Simulation summary

orthorhombic Y3SbO7 [Cmcm, orthorhombic] | HSE06 hybrid DFT | calculated smallest direct band-gap energy Eg,dir: 5.09 eV
monoclinic LiGdHg30Se8S24 [Cm, monoclinic] | r²SCAN+rVV10 (remark: the magnetic order is undecided) | largest atomic magnetic moment: 6.96 μ_B | volume magnetization μ0M: 0.05 T | energy advantage of parallel spin alignment over the best alternative arrangement: 0.0 meV per magnetic atom
epsilon-bismuth sesquioxide [Pccn, orthorhombic] | r2SCAN meta-GGA | volume: 18 A^3/atom [measured: volume 17.62 Å³/atom (293 K, diffraction)]
monoclinic selenium disulphide [C2, monoclinic] | r²SCAN+rVV10 | magnetic moment: 0.0 μ_B/atom
hexagonal trihafnium tetranitride (11-20) [P63/m, hexagonal] | r2SCAN meta-GGA | surface energy per unit area: 1.4 J/m²
rhombohedral Ta2NSe [R-3m, rhombohedral], without spin polarization | r2SCAN meta-GGA | density: 12.04 g/cm³ | cohesive energy: 6.75 eV/atom | DOS at EF: 0.361 per eV per atom
trigonal Yb2Ta4C5 [P-3m1, trigonal] | r2SCAN meta-GGA | heat of formation: -0.6 eV/atom
Ti9N7 [P-1] | r2SCAN meta-GGA | shear modulus: 138 GPa | Young's modulus: 347 GPa
monoclinic SrMg6Zn3 [P21/m, monoclinic] | r2SCAN meta-GGA | magnetic moment: 0.0 μ_B/atom
OsZn2 [P63/mmc], face: (0 0 1) | r²SCAN, with faces that a learned potential relaxed and DFT didn't | energy of formation of a 5 nm nanocrystal based on surface slabs optimised with an ML potential instead of DFT: 0.339 eV/atom
rhombohedral NiSc7I12 [R-3, rhombohedral] | r²SCAN+rVV10 (remark: the magnetic order is undecided) | largest atomic magnetic moment: 0.51 μ_B | volume magnetization μ0M: 0.00 T | energy advantage of parallel spin alignment over the best alternative arrangement: 0.0 meV per magnetic atom
orthorhombic ScTaMnFeSi2 [Pmc21, orthorhombic] | r2SCAN meta-GGA | heat of formation: -0.6 eV/atom
orthorhombic K6Cu3MnTa2Se4S8 [Fddd, orthorhombic], neutral Cu vacancy defect | r2SCAN meta-GGA | change in total supercell magnetisation on introducing a vacancy: -0.98 μ_B
hexagonal Hf2TiN (10-10) [P63/mmc, hexagonal], slab: large | r2SCAN meta-GGA | Cl adsorption energy (r2SCAN): -3.19 eV | DFT-r2SCAN OH adsorption energy: -2.85 eV | r²SCAN adsorption energy difference ΔE_Cl − ΔE_OH: -0.34 eV
IrPtCu2Be4 [I4/mmm], interstitial H | r2SCAN meta-GGA (remark: in a cell of 16 atoms) | binding energy for single-H insertion: -1.03 eV | change in cell volume induced by one extra hydrogen atom: 2.8 Å³
orthorhombic SmWN3 (100) [Pna21, orthorhombic] | r2SCAN meta-GGA (remark: 4f levels left out) | ionisation energy: 5.4 eV